DFT results

hybrid DFT (HSE06) run on HfTiNbPb (P4mm) finished: enthalpy of formation = -0.12 eV/atom
r2SCAN+D3(BJ) run on C₈H₄Cl₂N₂ (C2/c, no. 15), at a pressure of 4 GPa finished: maximum first-shell bond length around carbon = 1.423 Å, dilatation ΔV/V = -16.61 %
r2SCAN+D3(BJ) run on CO₂ (P4₂/mnm, no. 136), at a pressure of 1.5 GPa finished: Hill-averaged shear modulus GH = 7.40 GPa, E_VRH = 19.63 GPa, C11 = 21.08 GPa, C12 = 17.59 GPa, C13 = 16.24 GPa [experiment: CO2 (solid, Pa-3) at ambient pressure: Young's modulus = 13.12 GPa (80 K)]
DFT-PBEsol run on Rh₄ScZnZr₂ (R-3m, no. 166) finished: atomic volume = 16.0 Å³/atom
optB88-vdW run on Au₂PRbSe₄ (I222, no. 23) (remark: doubtful: it includes the strain energy of another functional's geometry) finished: enthalpy of formation = -0.33 eV/atom
optB86b-vdW run on Al₂Ir₃Ta (P4/mmm, no. 123), at a pressure of 10 GPa finished: calculated band gap = 0.00 eV
DFT (r2SCAN) run on Co₆Mn₅Pd (Cmmm, no. 65) finished: net magnetization = 2.25 μB per atom
DFT-PBEsol run on BrCl₃GaNa (Cm, no. 8), uniaxially strained by -2.4% along [010] (remark: doubtful) finished: hole effective mass mh* harmonically averaged over directions = 1.894 m0
HSE12 run on C7H6ClNO4S (P-1), -1.5% uniaxial strain along [001] (remark: doubtful: the cell may not be fully relaxed) finished: calculated band gap = 3.96 eV
DFT-PBEsol run on CuHg₂Se₄Tl (Cm, no. 8) finished: atomic volume = 27.0 Å³/atom
SCAN run on LaScCu2O4 (P-3m1) (remark: doubtful) finished: hole effective mass mh* harmonically averaged over directions = 1.360 m0
rev-vdW-DF2 run on BiSe2 (C2/m), -1.2% uniaxial strain along [010] finished: hole effective mass mh* harmonically averaged over directions = 0.219 m0, E(ε) − E(0) = 0.709 meV per atom, uniaxial normal stress (compression negative) = -0.660 GPa
DFT (LDA) run on P (R-3m), -1.2% uniaxial strain along [0001] finished: calculated smallest valence-to-conduction band gap at the same k-point = 1.846 eV [experiment: unstrained P (black, Cmce): band gap = 0.34 eV (298 K, thermal gap)]
DFT-PBEsol run on CuO₃Sr₂ (Immm, no. 71), +3% isotropic strain within the (100) plane finished: atomic volume = 14.9 Å³/atom [experiment: unstrained CuO3Sr2 (Immm): volume = 14.54 Å³/atom (diffraction)]
BEEF-vdW run on C₁₂H₃₆Cl₁₂O₆S₆Tc₃ (P-1, no. 2), at a pressure of 3 GPa (remark: doubtful) finished: hole effective mass mh* harmonically averaged over directions = 5.271 m0
PET-OMAD-S (machine-learned potential) run on CoNbO₆Pb₂ (Fm-3m, no. 225) finished: atomic volume = 11.8 Å³/atom